Simulation summary

monoclinic NaAl₃Si₃O₁₁ [P2₁/c, monoclinic] by r²SCAN => density 2.66 g/cm³, energy above competing phases 40 meV/atom, cohesive energy 6.23 eV/atom
Fe6Ga5 [C2/m] by PBEsol+DMFT at 600 K with a fixed double counting, paramagnetic => paramagnet's gap by DMFT 0.0 eV, largest instantaneous local moment along one axis by DMFT 2.27 μB, paramagnet's largest lasting local moment along one axis by DMFT 1.75 μB
tetragonal GeO₂ by a learned potential, harmonic, on a structure that the potential relaxed and DFT didn't => lowest optical phonon at Γ (negative if imaginary) by a learned potential 169 cm⁻¹, highest phonon at Γ without the LO shift by a learned potential 892 cm⁻¹, lowest phonon among the waves that double the cell (negative if imaginary) by a learned potential 138 cm⁻¹, most imaginary phonon (negative, or 0 if there is none) by a learned potential 0 cm⁻¹, top of the phonon spectrum by a learned potential 912 cm⁻¹, mean phonon frequency by a learned potential 472 cm⁻¹; vs experiment: highest zone-centre phonon 870 cm⁻¹ (rutile, single crystal, B2g, Raman)
juangodoyite Na₂Cu(CO₃)₂ by r2SCAN+U => volume 11.5 Å³/atom; vs experiment: volume 11.52 Å³/atom (120 K, diffraction)
tetragonal PrMnO₄ [I4₁/amd, tetragonal] by r2SCAN+U (remark: 4f moments left out) => net magnetic moment 0.00 μB/atom
monoclinic Bi₄V₂O₁₁ [P2₁/c, monoclinic] by r2SCAN+U => volume 14.5 Å³/atom
rhombohedral ZnAlPS [R3m, rhombohedral] by a learned potential, quasi-harmonic to first order, on a structure that the potential relaxed and DFT didn't => mean linear thermal expansion at 300 K by a learned potential 4.9 10⁻⁶/K, mean linear thermal expansion from 300 to 1000 K by a learned potential 5.9 10⁻⁶/K, mean Grüneisen parameter at 300 K by a learned potential 0.71, thermal pressure coefficient at 300 K by a learned potential 1.25 MPa/K, thermal expansion along a at 300 K by a learned potential 4.9 10⁻⁶/K, thermal expansion along b at 300 K by a learned potential 4.9 10⁻⁶/K
rhombohedral Li₆PdZn₂ [R3̄m, rhombohedral], (101̄1) surface plane by r²SCAN => surface energy 0.66 J/m2